First-principles data

We ran DFT-r2SCAN on yttrium scandium indium nitride (YSc$_{2}$InN$_{4}$) in #10 ((001)-plane biaxial strain: +3.6%, cell clamped out of plane) and found that its computed electronic band gap is 1.17 eV.
When SnGeBi2Te5 in P1 is calculated with DFT-PBEsol, the computed electronic band gap is 0.00 eV.
We ran DFT (LDA) on Al$_{8}$As$_{7}$Sb in #6 (-2.4% axial strain in the [010] direction) and found that its computed electronic band gap is 1.00 eV.
When As3N5 in Imm2 (+2.4% biaxial strain in the (100) plane) is calculated with DFT-PBEsol, the computed electronic band gap is 0.98 eV.
When cesium rubidium bromide (Cs$_{2}$RbBr$_{3}$) in #139 (constrained to the Cs$_{2}$RbCl$_{3}$ lattice) is calculated with r2SCAN+D4+SOC, the computed electronic band gap is 4.94 eV.
We ran GLLB-SC on Hf3SiO8 in C2/m (+1% biaxial strain in the (010) plane) and found that its computed electronic band gap is 5.52 eV.
We ran DFT-PBE on Pb$_{2}$SbCl in #123 and found that its computed electronic band gap is 0.00 eV.
We ran GW (G0W0 from PBE) on Cd$_{2}$SSe in #156 (+2.25% isotropic strain within the (0001) plane) and found that its computed electronic band gap is 1.53 eV.
When indium gallium arsenide (In$_{2}$Ga$_{5}$As$_{7}$) in #1 is calculated with DFT-PBE (remark: doubtful: it relaxed to a cell whose proportions differ from the given one's by over 8%), the computed electronic band gap is 0.00 eV.
When H$_{2}$TaNbO$_{6}$ in #146 is calculated with HSE06@PBE, the computed electronic band gap is 4.26 eV.
We ran DFT (LDA) on magnesium copper oxide (Mg$_{2}$CuO$_{3}$) in #164 and found that its computed electronic band gap is 0.00 eV.
When Ti3Pt3Ge2Si in C2221 is calculated with DFT-PBE, the computed electronic band gap is 0.87 eV.
We ran SCAN on zirconium scandium nitride (ZrSc$_{5}$N$_{6}$) in #12 and found that its computed electronic band gap is 0.00 eV.
When Ag$_{4}$SrSe$_{2}$I$_{2}$ in #123 is calculated with HSE06@PBE, the computed electronic band gap is 1.94 eV.
When Sr$_{2}$NiMoO$_{6}$ (strontium nickel molybdate) in #225 is calculated with DFT-PBEsol, the computed electronic band gap is 0.62 eV. Experimentally, Sr2NiMoO6 (I4/m) has a band gap of 2.1 eV (nanostructure, optical absorption).
When the W-Co compound W$_{2}$Co in #69 is calculated with DFT-PBEsol, the computed electronic band gap is 0.00 eV.